First-principles data

Task: estimate the r²SCAN result for a dilute P solute in Hf₁₁N₁₂ (space group P1̄).
Answer: E_sol(P_N) 1.17 eV, solution energy of P on the N site at saturation 1.97 eV and ΔV per P-for-N substitution 10.0 Å³

Q: What does r²SCAN give for Zn₃Mo₂O₉ (space group P2₁/m)?
A: The electron polaron level below the CBM is 1.78 eV and the self-trapping energy of the electron polaron is 0.79 eV.

Q: What does the study of doping limits (r²SCAN, against HSE06's band edges) give for perovskite YGaO3 (space group Pnma)?
A: The E_C − E_F at the n-type doping limit is 1.23 eV and the p-type Fermi level limit above E_v is 1.15 eV.

Task: estimate the PBEsol result for the (110) surface of TaTe₄ (tantalum tetratelluride) (space group P4/mcc).
Answer: electron work function 4.0 eV

Q: What does r²SCAN give for Ti2WPd (space group Fm-3m)?
A: The E_f is -0.3 eV per atom.

Task: estimate the r²SCAN+rVV10 result for Sr2Bi2Se5 (space group P-3m1).
Answer: theoretical density 6.15 g/cc, energy relative to the most stable decomposition products 36 meV atom⁻¹ and atomization energy per atom 3.77 eV per atom

Task: estimate the HSE06+D3 result for CsTbCdTe₃ (space group Cmcm).
Answer: E_f -1.3 eV per atom

Task: estimate the r²SCAN, against HSE06's band edges result for iron replacing silicon in tetragonal silicon(IV) sulfide.
Answer: donor transition level below the conduction band minimum 3.68 eV, acceptor energy level E_A measured from the top of the valence band 1.37 eV and distance of the deepest charge transition level from the closer band edge 1.37 eV

Q: What does r²SCAN give for Rb₂RuO₄ (rubidium ruthenate(VI)) (space group Pnma)?
A: The E_f is -1.5 eV per atom.

Task: estimate the r²SCAN result for Th2C (space group R-3m).
Answer: E_f -0.3 eV per atom

Q: What does the study of a defect in HSE06 (with r²SCAN's lattice and size correction) give for antimony replacing zirconium in ordered Hf₀.₅Zr₀.₅O₂ (space group P1̄)?
A: The acceptor transition level of the defect above the valence band maximum (HSE06) is 3.14 eV, the HSE06-calculated depth ΔE of the deepest defect level from the closer of E_c and E_v is 2.29 eV and the Sb donor level below the conduction band minimum (HSE06) is 2.29 eV.

Task: estimate the r²SCAN result for a neutral nitrogen vacancy in MgGa₂SnN₄ (space group Pc) (remark: unsure).
Answer: vacancy-induced change in total magnetic moment 0.00 Bohr magnetons

Task: estimate the r²SCAN result for ZnAlBS4 (space group I-4).
Answer: Fröhlich coupling constant for electrons 0.82, E_b of the large electron polaron 38.3 meV, electron large-polaron effective mass 0.588 mₑ, Fröhlich coupling constant for holes 1.33, large hole polaron binding energy 62.3 meV and Fröhlich polaron mass for holes 1.637 mₑ

Task: estimate the r²SCAN+rVV10 result for wurtz-stannite Li₂CdSnS₄.
Answer: theoretical density 3.45 g/cc, energy relative to the most stable decomposition products -11 meV atom⁻¹ and atomization energy per atom 3.55 eV per atom

Task: estimate the r²SCAN result for YZrSn (space group P4/nmm) (metal: Cs).
Answer: reduction potential vs. Cs 0.00 V and Cs capacity of the first reduction step 0 mAh/g

Q: What does r²SCAN give for LuAuAl (space group P6̄2m)?
A: The atomic volume is 20 Å3/atom.

Q: What does band alignment in G0W0 (on r²SCAN's bands) give for the (001) NaGa(SO₄)₂ surface (space group C2/m)?
A: The E_vac − E_VBM (G0W0, lowest-energy surface) is 8.24 eV and the G0W0 electron affinity is -0.19 eV.

Task: estimate the r²SCAN+U result for cobaltkieserite (CoSO₄·H₂O).
Answer: atomic volume 10 Å3/atom
In the lab, CoSO4·H2O (C2/c) shows a volume of 9.82 Å³/atom (diffraction).

Task: estimate the r²SCAN result for Zr₆Sb₂N (space group C2/m).
Answer: shear modulus G 60 GPa and Young modulus 155 GPa

Task: estimate the HSE06 result for Ba₃Sn₂O₇ (space group I4/mmm).
Answer: calculated E_g (direct) 3.95 eV, calculated band gap with SOC 3.61 eV, theoretical density 6.86 g/cc and energy relative to the most stable decomposition products -1 meV atom⁻¹

Q: What does r²SCAN give for the (112) surface of GeSiO4 (space group I-4)?
A: The surface energy σ is 1.4 J m⁻².

Task: estimate the HSE06 result for Sn₂O₃ (ditin trioxide) (space group P2₁/c).
Answer: calculated band-gap energy 2.6 eV

Q: What does derived from HSE06, and from the study of self-trapping (r²SCAN, with the carrier's self-interaction removed), with any spin-orbit correction give for Sc₃AlO₆ (space group Ia3̄)?
A: The calculated separation of the self-trapped hole level from the CBM (any SOC correction included in the gap) is 3.23 eV.

Q: What does PBEsol give for Ta7V6 (space group R-3m)?
A: The net magnetization is 0.0 Bohr magnetons per atom.